Calculated properties

Within HSE06, O2Sn3Sr9 (space group No. 164) is found to have a theoretical Eg (direct) of 0.34 eV and a theoretical band gap including spin-orbit coupling of 0.22 eV. Within r²SCAN, the (010) surface of CaHf2N3 (space group Pnma) is found to have a surface energy γ of 1.14 J m-2. Within r²SCAN, Mn2Fe3Ge (space group I41/amd) is found to have a largest site-resolved magnetic moment of 3.34 Bohr magnetons, a magnetic polarization J of 2.20 T, a magnitude of the spin polarization at the Fermi level of 13 % and an energy change from FM to the most stable non-FM ordering of 59 meV per magnetic atom. Within r²SCAN, the (110) Hf2Pt3Zn surface (space group No. 99) is found to have a r²SCAN adsorption energy of O of -0.52 eV, a r²SCAN adsorption energy of C of 2.91 eV and a r2SCAN adsorption energy of C relative to that of O of 3.429 eV. Within HSE06+D3, Bi2Pb3Se6 (space group No. 166) is found to have a theoretical Eg (direct) of 0.68 eV, a theoretical band gap including spin-orbit coupling of 0.00 eV, a D_calc of 8.29 g/cm³ and an E_hull (compound itself excluded from the hull) of 4 meV/atom. H3ILiN (space group No. 36) was studied in r²SCAN+rVV10, where its D_calc equals 2.63 g/cm³, its E_hull (compound itself excluded from the hull) equals -58 meV/atom and its energy of cohesion equals 3.23 eV/atom. NaCl-type mercury polonide was studied in r²SCAN, where its formation energy per atom equals 0.02 eV/atom. Al3Hf2V (space group No. 166) was studied in r²SCAN (remark: 61% if the elements aren't told apart), where its Wulff area fraction of the main facet family equals 33.5 %. Ga2GeN4Zn (space group No. 31) was studied in HSE06+D3, where its theoretical Eg (direct) equals 3.41 eV, its theoretical band gap including spin-orbit coupling equals 3.41 eV, its D_calc equals 6.23 g/cm³ and its E_hull (compound itself excluded from the hull) equals -1 meV/atom. When Ga2GeN4Zn (alloy, P63mc) is measured, the band gap is 3.02 eV. Within r²SCAN, the (3-1-21) Chevrel-phase Mo3S4 surface is found to have an electron work function of 5.43 eV. CdCuO4V (space group No. 63) was studied in r²SCANh, where its net magnetization equals 0.00 μB/atom. Within r²SCAN+rVV10, AsNb3Te3 (space group No. 176) is found to have a formation energy per atom of -0.64 eV/atom. Within DD-r²SCANH with spin-orbit coupling, Ga2Se5 (space group C2/m) is found to have a theoretical band-gap energy of 1.96 eV. Within r²SCAN, the point defect V(Ga)^× in Ga3RuY3 (space group No. 12) is found to have a total magnetic moment difference (cell with one vacancy minus perfect cell) of 0.00 Bohr magnetons. Within BEEF-vdW, on RPBE's structures, the (110) half-Heusler RhSbTi surface is found to have a BEEF-vdW adsorption energy of CO of -1.54 eV. Ag16Al7Ga8Te32Y (space group No. 82) was studied in r²SCAN+rVV10, where its formation energy per atom equals -0.37 eV/atom.